Within PBE+D3(BJ), a 2D sheet of alpha-SnO (P4/nmm) (2 layers) is found to have an ionization potential of 4.54 eV. Experiment gives SnO (P4/nmm) an ionisation energy of 4.65 eV (film, p-type, measured in air, photoelectron spectroscopy in air).

The (10-10) surface of K2ClBr (R-3m) (5.1 Å film) was studied in HSE06@PBE, where its calculated smallest valence-to-conduction band gap at the same k-point equals 4.981 eV.

Within DFT (LDA), a (100) slab of Ni$_{2}$Ag$_{3}$ (C2/m) (3.8 Å film) is found to have a DOS near E$_{F}$ (about ±0.2 eV) of 1.275 states/eV per atom, a spin polarization near the Fermi level of -72.75 % and a largest local spin magnetic moment μ$_{spin}$ of 0.506 Bohr magnetons.

Within hybrid DFT (HSE06), a (11$\bar{2}$0) slab of CdHgTe$_{2}$ (R3m) (6.9 Å film) is found to have a calculated bandgap energy of 1.75 eV.

Within PET-OMat-S+D3(BJ) (machine-learned potential), Co substituting for Ru in marcasite-type RuAs2 (Pnnm) (1 in 8) is found to have a ΔE$_{sub}$ of 0.34 eV.

Within DFT-PBEsol, a P$_{\mathrm{C}}$ center in 3C-SiC (1 in 16) is found to have a ΔE$_{sub}$ of 1.92 eV.

Within DFT-PBEsol, a (110) slab of cubic BSb (7.5 Å film) is found to have an E$_{vac}$ − E$_{CBM}$ of 4.61 eV.

A (010) slab of Ni$_{2}$GeSi (P2$_{1}$/m) (5.1 Å film) was studied in DFT (r2SCAN), where its electron work function equals 4.61 eV.

Within DFT-PBE, ordered K0.25Rb0.75H (Pm-3m, no. 221) is found to have a bulk modulus B of 13 GPa.

Within DFT (LDA), a (100) slab of WGeSi (I4mm) (4.9 Å film) is found to have an electron work function of 4.83 eV.

A (100) slab of CoCu$_{2}$ (C2/m) (6.1 Å film) was studied in DFT (r2SCAN) (remark: doubtful: the run may have ended in a false, metastable or unconverged electronic or spin state), where its magnetization M equals 0.58 μ_B/atom.

Within hybrid DFT (HSE06), a neutral N vacancy (site 2 of 3) in Ga2AlN3 (Cmc21) (24-atom cell) is found to have a calculated largest eigenvalue gap in the neighborhood of the Fermi level of 2.202 eV and a calculated energy separation between the highest filled and lowest empty states of 0.000 eV. When Ga2AlN3 (alloy, P63mc) is measured, the band gap is 4.09 eV (film, photoluminescence peak).